Simulation summary

## In6Sn [R-3], Pb substituting for Sn, 1 in 5
r2SCAN-L results
remark: doubtful: it includes the strain energy of another functional's geometry
substitution energy: -0.01 eV

## LaPdAuSn2(010) [P2_1/m], 6.9 Å thick film
r2SCAN meta-GGA results
surface energy: 0.99 J/m²

## Ta2Mo3CrC6 [P3m1], neutral interstitial carbon, 48-atom supercell
r2SCAN meta-GGA results
density of states within about 0.4 eV of the Fermi level: 0.338 states/eV per atom

## TlSe-type InGaSe2 [I4/mcm], (100) surface, 4.0 Å film
DFT (PBEsol) results
surface energy: 0.31 J/m²

## t-LaNbO4, substitutional rhenium impurity at the niobium site, 1 out of 8
HSE06 hybrid DFT results
remark: doubtful
calculated widest gap near the Fermi level: 2.437 eV
experiment: undoped LaNbO4 (monoclinic fergusonite, C2/c): band gap 4.35 eV (powder, UV-vis diffuse reflectance)

## Pd4SiP(110) [I4_1/amd], 4.0 Å thick film
DFT (PBEsol) results
work function: 4.98 eV

## RbGdO2(11-20) [R-3m], 7.0 Å thick film
HSE06 hybrid DFT results
ionization energy: 3.98 eV

## Cd8SeTe7 [P3m1], Cl substituting for Se, 1 in 4
r2SCAN meta-GGA results
remark: doubtful
substitution energy: 0.49 eV